Calculated properties

Task: estimate the optB88-vdW result for monoclinic TiNbSe4 (P2/m) (remark: without LO-TO splitting).
Answer: highest optical phonon frequency at Γ 296 cm^-1

Q: What does HSE give for tetragonal Mg2YFe2 (I4/mmm) (remark: doubtful: the run may have ended in a false, metastable or unconverged electronic or spin state; without LO-TO splitting)?
A: The highest optical phonon frequency at Γ is 298 cm^-1.

Task: estimate the r2SCAN+rVV10 result for orthorhombic Tl2ICl (Amm2) (+1% (001) biaxial strain) (remark: without LO-TO splitting).
Answer: highest optical phonon frequency at Γ 110 cm^-1

Q: What does r²SCAN give for tetragonal Pt3RhCu2Al6 (I4mm) (+1% (001) biaxial strain) (remark: without LO-TO splitting)?
A: The highest optical phonon frequency at Γ is 347 cm^-1.

Task: estimate the r²SCAN result for GeSi6C (P3m1) (on the lattice of SnSi6C) (remark: without LO-TO splitting).
Answer: highest optical phonon frequency at Γ 607 cm^-1

Q: What does GGA-PBEsol give for trigonal CdZn5S4Se2 (P3m1) (at 0.5 GPa) (remark: without LO-TO splitting)?
A: The highest optical phonon frequency at Γ is 341 cm^-1.

Q: What does GGA-PBEsol give for monoclinic GaNbO4 (gallium niobate) (C2/m) (+0.75% (001) biaxial strain) (remark: without LO-TO splitting)?
A: The highest optical phonon frequency at Γ is 903 cm^-1.

Q: What does r²SCAN give for rhombohedral In2Al3N5 (R3m) (at 15 GPa) (remark: without LO-TO splitting)?
A: The highest optical phonon frequency at Γ is 922 cm^-1.

Q: What does r2SCAN+D3(BJ) give for Zr2TiS2Se4 (P3m1) (remark: without LO-TO splitting)?
A: The highest optical phonon frequency at Γ is 334 cm^-1.

As measured, unstrained MgWO4 (P2/c) has a highest zone-centre phonon of 917 cm⁻¹ (Raman spectroscopy).
Task: estimate the PET-OMAD-S (machine-learned potential) result for wolframite-type MgWO4 (P2/c) (+1% biaxial strain in the (001) plane) (remark: without LO-TO splitting).
Answer: highest optical phonon frequency at Γ 887 cm^-1

Task: estimate the r²SCAN result for monoclinic Zn6S5Te (Cm) (remark: without LO-TO splitting).
Answer: highest optical phonon frequency at Γ 337 cm^-1

Task: estimate the GGA-PBEsol result for trigonal In5GaAs6 (P3m1) (remark: without LO-TO splitting).
Answer: highest optical phonon frequency at Γ 243 cm^-1